Simulation summary

At the r2SCAN level, BaHfMn2O6 (R3, no. 146) shows a total magnetic moment per atom of 0.2 μB per atom.
According to PBE, InNi6Sn (P4/mmm, no. 123) has a total magnetic moment per atom of 0.1 μB per atom.
According to PBEsol, CCrNTi (Cm, no. 8) (-1.5% biaxial strain in the (001) plane) has a total magnetic moment per atom of 0.0 μB per atom.
At the PBE level, Co3Mn9P7Sc2 (Pm, no. 6) shows a total magnetic moment per atom of 0.2 μB per atom.
According to LDA, Cd2Fe3Mn3 (P-6m2, no. 187) has a total magnetic moment per atom of 0.9 μB per atom.
At the PW91 level, lithium manganese phosphate (LiMnPO4) (R-3, no. 148) (remark: not the ground state) shows a total magnetic moment per atom of 0.7 μB per atom.
At the r2SCAN level, LiMn2Na13O9 (P3, no. 143) shows a total magnetic moment per atom of 0.4 μB per atom.
According to PBE+D3(BJ), PVSe4 (P-6m2) has a total magnetic moment per atom of 0.2 μB per atom.
According to r2SCAN, Rb2Fe3O4 (C2/c) has a total magnetic moment per atom of 0.0 μB per atom.
At the PBEsol level, Mn2Ni5Pt (Pmmm, no. 47) (+1% uniaxial strain along [100]) shows a total magnetic moment per atom of 1.2 μB per atom.
At the PBE+U level, EuIn3MgPd (P2_1/m, no. 11) shows a total magnetic moment per atom of 0.0 μB per atom.
According to LDA, La2Mn2O3Se2 (I4/mmm, no. 139) (-3% uniaxial strain along [100]) has a total magnetic moment per atom of 0.0 μB per atom.
According to r2SCAN, BaMnSb2 (I4/mmm, no. 139) (-0.75% uniaxial strain along [110]) has a total magnetic moment per atom of 0.0 μB per atom.
At the r2SCAN level, molybdenum trifluoride (MoF3) (R-3c, no. 167) shows a total magnetic moment per atom of 0.0 μB per atom.
According to PBE+U, MgMn7O12 (R-3, no. 148) has a total magnetic moment per atom of 1.4 μB per atom.
At the PBEsol level, Co3Fe3Pt2 (Pmmm, no. 47) (+0.75% uniaxial strain along [100]) shows a total magnetic moment per atom of 1.8 μB per atom.
At the PBE+U level, AlCa2NiO5 (Ima2, no. 46) shows a total magnetic moment per atom of 0.1 μB per atom.
At the PBEsol level, Cs4LiFeBr8 (P4/mmm) shows a total magnetic moment per atom of 0.2 μB per atom.
According to RPBE, AlCoFeMn (F-43m, no. 216) has a total magnetic moment per atom of 0.8 μB per atom. Experimentally, it has a saturation moment per atom of 0.775 μB (5 K, SQUID magnetometry).
According to r2SCAN, CoFe3Ni5Pt3 (Pmmm, no. 47) has a total magnetic moment per atom of 1.4 μB per atom.
At the PBE level, K2NiF4-type distrontium ruthenate (+0.8% biaxial strain in the (001) plane) shows a total magnetic moment per atom of 0.1 μB per atom.
According to PBEsol, MoNiSi (F-43m) has a total magnetic moment per atom of 0.5 μB per atom.
According to MS2, AlCo2Cu (P-6m2, no. 187) has a total magnetic moment per atom of 0.7 μB per atom.
According to r2SCAN, Cr2Ga2O9Sb2 (Pbam, no. 55) has a total magnetic moment per atom of 0.0 μB per atom.
At the PBE level, Cl3N3Ni2Sc2 (P-6m2, no. 187) shows a total magnetic moment per atom of 0.2 μB per atom.
According to LAK, CaFeO6PbTa (F-43m, no. 216) (at 6 GPa) has a total magnetic moment per atom of 0.2 μB per atom.
At the revTPSS level, O4TaV (Cmc2_1, no. 36) shows a total magnetic moment per atom of 0.3 μB per atom.
According to r2SCAN, Mn3Ag2Cu5 (P4/mmm) has a total magnetic moment per atom of 1.2 μB per atom.
According to r2SCAN, O4TiV (Pmmm, no. 47) (-1.5% biaxial strain in the (001) plane, other dimensions held) has a total magnetic moment per atom of 0.2 μB per atom.
At the r2SCAN level, CrF7Na2Pd (Imma, no. 74) shows a total magnetic moment per atom of 0.2 μB per atom.
According to PBE, CrH2Sc (Pmmm, no. 47) (+2% uniaxial strain along [001], other dimensions held) has a total magnetic moment per atom of 0.6 μB per atom.
At the PBEsol level, BiCl12K4V (R-3m, no. 166) (remark: doubtful) shows a total magnetic moment per atom of 0.1 μB per atom.